monoclinic GeSiO4 (P2_1/c) by HSE06@PBE → calculated bandgap 4.56 eV
alpha-Si3N4 (P31c), +1.8% shear strain between [0001] and [1-100] by GGA-PBEsol → calculated bandgap 4.49 eV; vs experiment: unstrained Si3N4 (P31c): optical gap = 5.6 eV (powder, diffuse reflectance edge)
hexagonal MgFBr (P6_3/mmc), uniaxial strain ∥ [1-100]: +2.4%, transverse dimensions constant by HSE → calculated bandgap 5.05 eV
double perovskite strontium magnesium tungstate (I4/m) by GGA-PBE → calculated bandgap 3.11 eV; vs experiment: optical gap = 3.6 eV (at room temperature, from the onset of optical absorption)
hexagonal W2S3Se (P-6m2), 15% unlike-species pairs, P-6m2 ordering by HSE06@PBE → calculated bandgap 1.46 eV
monoclinic Bi4Sb2Te9 (C2/m), -1.5% axial strain in the [010] direction by B3LYP → calculated bandgap 0.74 eV
orthorhombic VMoW2S8 (Pmm2), +1.5% biaxial (010) strain at constant perpendicular cell length by PBE+D3(BJ) → calculated bandgap 0.00 eV
orthorhombic Pt2Ir (Immm), +1% isotropic strain within the (001) plane by revTPSS → calculated bandgap 0.00 eV
GaIn3Te4, 2D form by HSE06@PBE → calculated bandgap 1.85 eV
cubic calcium difluoride by r²SCAN → calculated bandgap 8.02 eV; vs experiment: band gap = 11.8 eV (indirect)
Li2V3NbO8 (R-3m) by revPBE → calculated bandgap 0.00 eV
tetragonal strontium zirconium oxide (P4mm), under 9 GPa pressure by GGA-PBE → calculated bandgap 3.45 eV